DFT results

* HfTiGe2 (0 1 0) surface (space group Amm2), thickness t = 7.5 Å: LDA surface energy per unit area 1.9 J/m^2
* cubic InN, Ti substituting for In (TiIn), 1-in-16 replacement: r²SCAN cell length a 4.986 Å, mean dopant-site bond length (CN = 4) 1.956 Å, relative change in volume per atom -1.089 %
* PdAg3 (11-20) surface (space group P-6m2), thickness t = 5.6 Å: r²SCAN density of states within about 0.2 eV of the Fermi energy 0.423 states/eV per atom
* GeSiCSn (space group R3m), (11-20) surface, 7.5 Å film: BLYP electron affinity 4.0 eV
* Co3NiSi8 (space group I4/mmm), neutral interstitial Co (Co_i), vs. pure elements, 24 atoms/cell: revPBE (remark: doubtful: it includes the strain energy of another functional's geometry) defect formation enthalpy ΔHf 0.0 eV
* PdZnAl4 (space group I222), under -1.2% of biaxial strain in the (100) plane: GGA-PBE cell length a 4.961 Å, unit-cell edge length b 6.162 Å, c-axis lattice parameter 6.297 Å
* low-temperature Li3AsO4: r²SCAN cell length a 6.251 Å, unit-cell edge length b 5.367 Å, c-axis lattice parameter 4.944 Å; vs experimental value: a = 6.276 Å (powder X-ray diffraction, on the paper's own axes)
* AgAl6 (space group C2/m): r²SCAN density of states within about 0.4 eV of the Fermi energy 0.367 states/eV per atom
* SiSn (0001) surface (space group P-6m2), 21.1 Å thick hydrogen-passivated film: r²SCAN+rVV10 E_vac − E_VBM 4.5 eV
* hexagonal MoP (11-20) surface, thickness t = 8.0 Å: PW91 (remark: doubtful: it includes the strain energy of another functional's geometry) surface energy per unit area 2.4 J/m^2
* MgSnSTe (11-20) surface (space group R3m), thickness t = 10.1 Å: LDA electron affinity 4.1 eV
* TaNbC2 (1 0 0) surface (space group C2/m), thickness t = 15.9 Å: GGA-PBE mean nearest-neighbor separation 2.185 Å, height difference between the highest and lowest nuclei in the film 14.31 Å, shortest interatomic distance 2.092 Å
* TiNbCN (space group P-1), neutral missing N atom (VN) (next to 2 Nb and 4 Ti), 32-atom simulation cell: r²SCAN average outward breathing displacement of the defect's nearest neighbours 0.075 Å, greatest distance moved by any host atom 0.093 Å
* Zn2STe (11-20) surface (space group R3m), thickness t = 6.1 Å: GGA-PBE E_vac − E_VBM 5.5 eV
* Ga2BiSe4 (space group P4/nnc), neutral missing Bi atom (VBi), 28-atom simulation cell: r²SCAN total spin moment ms of the cell 1.003 μB, maximum site-projected spin moment 0.117 μB
* HfGa (11-20) surface (space group P-6m2), thickness t = 7.8 Å: GGA-PBE surface energy per unit area 1.3 J/m^2
* SrPdCdGa2 (space group P4/nmm), (110) surface, 6.6 Å film: revPBE (remark: doubtful) density of states within about 0.2 eV of the Fermi energy 0.507 states/eV per atom
* TiPtSi2 (1 0 0) surface (space group Pmn2_1), thickness t = 8.0 Å: LDA (remark: doubtful: it includes the strain energy of another functional's geometry) surface energy per unit area 1.4 J/m^2
* ZnAsS (space group Pnma), (010) surface, 5.5 Å film: LDA (remark: doubtful: it includes the strain energy of another functional's geometry) surface energy per unit area 0.7 J/m^2
* Sn3Ge4SeTe6 (space group Cm): r²SCAN cell length a 7.834 Å, unit-cell edge length b 4.270 Å, c-axis lattice parameter 24.96 Å
* CdZnS2 (space group P3m1): WC mean atomic volume 22 Å3/atom
* Ti2CN (space group P4/mmm): r²SCAN+rVV10 mean atomic volume 10 Å3/atom
* InAl2Sb3 (11-20) surface (space group P3m1), thickness t = 4.5 Å: AM05 E_vac − E_VBM 4.9 eV
* rocksalt NaH (0 0 1) surface, thickness t = 7.2 Å: r²SCAN electron affinity 0.6 eV
* SnMoS4 (space group P-6m2), Sc substituting for Sn (ScSn), (0001)-oriented, in-plane biaxial strain of -2%, 1 of 4 sites doped: PBE+D3(BJ) ΔE_sub -3.7 eV
* Hg5SeTe4 (0 1 0) surface (space group Cm), thickness t = 4.6 Å: GGA-PBEsol E_vac − E_VBM 5.1 eV
* MoGe2, (001) film, about 8 Å thick, with Al for the outermost Ge: GGA-PBEsol mean nearest-neighbor separation 2.614 Å, out-of-plane distance between the outermost atoms 6.649 Å, shortest interatomic distance between a substituted site and the remainder of the film 2.593 Å
* Ca2AsH (space group P4/mmm), neutral missing H atom (VH), vs. pure elements, 32 atoms/cell: GGA-PBE (remark: doubtful: it includes the strain energy of another functional's geometry) defect formation enthalpy ΔHf 1.3 eV
* TiAl2GaO6 (space group R3): r²SCAN (remark: doubtful: it includes the strain energy of another functional's geometry) formation energy -2.9 eV atom⁻¹
* TiPtSi (space group F-43m), (110) surface, 10.4 Å film: revPBE (remark: doubtful: it includes the strain energy of another functional's geometry) surface energy per unit area 1.9 J/m^2
* ScAl2P3 (space group P-6m2): MS2 (remark: doubtful: the average over energy may be far from the value at the Fermi level itself, and can even change the other way) density of states within about 0.4 eV of the Fermi energy 0.169 states/eV per atom
* ZrTi2N3 (space group Immm): rev-vdW-DF2 formation energy -1.9 eV atom⁻¹